Calculated properties

## Ni$_3$Cu$_4$ [#139]
PBEsol results
mean atomic volume: 10.9 Å^3/atom

## B2 CuPd [Pm-3m]
MEAM (force field) results
mean atomic volume: 12.7 Å^3/atom
lab value: volume = 13.34 Å³/atom (diffraction)

## 2H-SnS$_2$
LDA results
mean atomic volume: 21.7 Å^3/atom

## InSn5 [F222], -2% biaxial strain in the (001) plane
PBE results
mean atomic volume: 27.7 Å^3/atom

## TiPt$_3$Si$_4$ [#6]
r2SCAN results
mean atomic volume: 15.3 Å^3/atom

## ZrSi$_2$N$_4$ [#160]
GFN1-xTB (tight binding) results
remark: doubtful: it relaxed to a cell whose proportions differ from the given one's by over 8%
mean atomic volume: 10.2 Å^3/atom

## In$_8$PAs$_7$ [#121], biaxially strained by +1.5% in the (110) plane
GFN1-xTB (tight binding) results
mean atomic volume: 28.3 Å^3/atom

## Fe$_2$CoNi [#47], biaxially strained by +1% in the (001) plane
PET-OMat-S (machine-learned potential) results
mean atomic volume: 11.1 Å^3/atom

## BaHfNi$_4$Al$_6$ [#191], biaxially strained by -1.2% in the (0001) plane
SevenNet-0 (machine-learned potential) results
mean atomic volume: 16.0 Å^3/atom

## ZnO [P42/mnm]
PBEsol results
mean atomic volume: 12.4 Å^3/atom
lab value: ZnO (P63mc): volume = 11.90 Å³/atom (298 K, diffraction)

## PbZrO$_3$ [#99], biaxially strained by +2.4% in the (100) plane
r2SCAN results
mean atomic volume: 15.1 Å^3/atom
lab value: unstrained PbZrO3 (Pbam): volume = 14.27 Å³/atom (100 K, diffraction)

## Nb$_2$Ni$_{12}$P$_7$ [#174]
PBE results
mean atomic volume: 11.7 Å^3/atom

## antiferrodistortive SrTiO$_3$, uniaxial [001] strain of +3%
PET-OMat-S (machine-learned potential) results
mean atomic volume: 12.4 Å^3/atom
lab value: unstrained SrTiO3 (I4/mcm): volume = 11.84 Å³/atom (diffraction)

## Pd$_6$AlBBi [#174]
PET-OMat-S (machine-learned potential) results
mean atomic volume: 15.4 Å^3/atom

## AgCuAl$_2$ [#99], uniaxial [100] strain of +1.5%
PET-OMat-S (machine-learned potential) results
mean atomic volume: 15.4 Å^3/atom

## ZnCdTe$_2$ [#156], uniaxial [11-20] strain of -2.25%
PET-OMat-S (machine-learned potential) results
mean atomic volume: 32.6 Å^3/atom

## 4H-ZnS
PET-MAD-S 1.6+D3(BJ) (machine-learned potential) results
mean atomic volume: 19.3 Å^3/atom
lab value: volume = 19.81 Å³/atom (4-layer polytype, diffraction)

## InGaPAs [#160], uniaxial [11-20] strain of -0.75%
PBE results
mean atomic volume: 25.0 Å^3/atom

## VMoN$_2$ [#123]
PBEsol results
mean atomic volume: 9.3 Å^3/atom

## Au
r2SCAN results
mean atomic volume: 17.6 Å^3/atom
lab value: volume = 16.96 Å³/atom (diffraction)

## MoSSe [#186], biaxially strained by +0.8% in the (0001) plane
rev-vdW-DF2 results
mean atomic volume: 19.7 Å^3/atom

## HfZrO$_4$ [#119]
PBE results
mean atomic volume: 14.5 Å^3/atom

## Ti$_2$N$_2$O [#139]
PBEsol results
mean atomic volume: 14.0 Å^3/atom

## rock-salt AgBr
CHGNet 0.3.0 (machine-learned potential) results
mean atomic volume: 25.3 Å^3/atom
lab value: volume = 24.04 Å³/atom (diffraction)